Simulation summary

LiCaAlF6 [#163], biaxially strained by +0.75% in the (0001) plane; PBEsol; volume: 11.7 Å³ per atom [experiment: unstrained LiCaAlF6 (P-31c): volume 11.57 Å³/atom (diffraction)]
BaMgSeTe [#160], fixed BaMgSTe cell; PBE; theoretical band gap: 1.56 eV
Sn6C5Ge [#157]; PBE; volume: 18.2 Å³ per atom
CoSi2 [#191]; WC (remark: doubtful: it includes the strain energy of another functional's geometry); energy relative to the fluorite structure: 809.5 meV/atom